Computed values

formula	symmetry	system	theory	remark	result	expt.
AsKNa2	Fm-3m	-	TASK	-	calculated direct band gap 2.869 eV	-
B1 AlN	-	-3% biaxial strain in the (110) plane, other dimensions held	B1WC	-	calculated direct band gap 7.884 eV	AlN (F-43m): smallest direct gap 5.93 eV (film, spectroscopic ellipsometry)
ordered Ga0.25Al0.75N	P3m1	+0.75% uniaxial strain along [0001]	HSE06 hybrid DFT	-	calculated direct band gap 4.642 eV	Ga0.25Al0.75N (alloy, P63mc): band gap 5.2 eV (film, doped, 295 K, photoluminescence)
ordered Ca2MgSb1.5As0.5	Cm	-	LAK	-	calculated direct band gap 1.591 eV	-
Bi2Br2STe	P3m1	on the lattice of Bi2STeCl2	HSE06+D3	-	calculated direct band gap 1.661 eV	-
ordered GaP0.8Sb0.2	R3m	-	HSE06 hybrid DFT	-	calculated direct band gap 0.637 eV	-
Lu2S7Zr2	Fd-3m	-	revPBE0	-	calculated direct band gap 2.089 eV	-
BrC2LiN2	C2/m	-	M08-HX	-	calculated direct band gap 8.529 eV	-
ordered MgS0.25Te0.75	Amm2	-	GGA-PBEsol	-	calculated direct band gap 1.573 eV	-
ordered Sr0.5Ca0.5SnN2	P4mm	-	HSE06 hybrid DFT	-	calculated direct band gap 2.179 eV	-
Al4AsBi3	P-43m	-	r2SCAN meta-GGA	-	calculated direct band gap 0.400 eV	-
Al2MgO6Ti	R3	-2.4% uniaxial strain along [0001]	TASK	-	calculated direct band gap 4.414 eV	-
MgSe	R3m	-	GGA-PBEsol	-	calculated direct band gap 2.518 eV	MgSe (zinc blende, F-43m): band gap 4.05 eV (300 K)
Al3AsBP3	Pmm2	-	DFT-LDA	-	calculated direct band gap 0.603 eV	-
C2LiSe2	C2/m	-	r2SCAN meta-GGA	-	calculated direct band gap 1.125 eV	-
OSr2Te	P4/nmm	on the lattice of Ba2OTe	MS-B86bl	-	calculated direct band gap 2.535 eV	-
Na2TiTeO6	R-3	-	HSE06 hybrid DFT	-	calculated direct band gap 3.817 eV	-
Hg3Zn3S4Se2	P3m1	-	HSE06 hybrid DFT	-	calculated direct band gap 1.232 eV	-
ordered Cd2BeS0.5Te2.5	P3m1	-	r2SCAN meta-GGA	-	calculated direct band gap 1.071 eV	-
GeLi2Se3	Imm2	-	HSE12s+SOC	-	calculated direct band gap 1.599 eV; reciprocal of the direction-averaged inverse hole effective mass 0.918 m0	-
ordered Hf0.5Zr0.5GeO4	I-4m2	-	DD-r²SCANH	-	calculated direct band gap 7.439 eV	-
In2O5Sr2	C2/m	-	HSE06 hybrid DFT	-	calculated direct band gap 3.435 eV	-
Na2SSnTe3Zn	Cm	-	HSE06 hybrid DFT	doubtful	calculated direct band gap 1.083 eV	-
ordered W0.75Mo0.25S0.75Se1.25	P3m1	-2% biaxial strain in the (0001) plane	MS2	-	calculated direct band gap 1.168 eV	-
Pb3SSeTe2Zn	Pm	+1.2% uniaxial strain along [001]	HSE06 hybrid DFT	-	calculated direct band gap 1.268 eV; E_strained − E_unstrained 0.364 meV/atom; tension-positive uniaxial stress 0.305 GPa	-
GaO4Ta	Cmmm	+3% uniaxial strain along [010]	DD-RSH-CAM	-	calculated direct band gap 4.664 eV	-
Ag2CdSSnTe3	Cm	-1% uniaxial strain along [010]	r²SCANh	-	calculated direct band gap 0.672 eV	-
Li2InGaSe4	I-4	at 6 GPa	r2SCAN meta-GGA	-	calculated direct band gap 2.734 eV	-
CaZrN2	R-3m	at 8 GPa	HSE06 hybrid DFT	-	calculated direct band gap 2.031 eV	-
BaO7Te2Zn	Ama2	-3% biaxial strain in the (001) plane	DD-r²SCANH	-	calculated direct band gap 4.865 eV	-
NNbO2Sr	P4mm	on the lattice of BaNbNO2	r2SCAN meta-GGA	-	calculated direct band gap 2.092 eV	unstrained NNbO2Sr (alloy, I4/mcm): band gap 1.9 eV (optical absorption edge)
thortveitite (O7Sc2Si2)	C2/m	-3% biaxial strain in the (100) plane	HSE06 hybrid DFT	-	calculated direct band gap 6.763 eV; E_strained − E_unstrained 17.63 meV/atom; average in-plane stress (σ_xx + σ_yy)/2 (tensile > 0) -8.259 GPa	-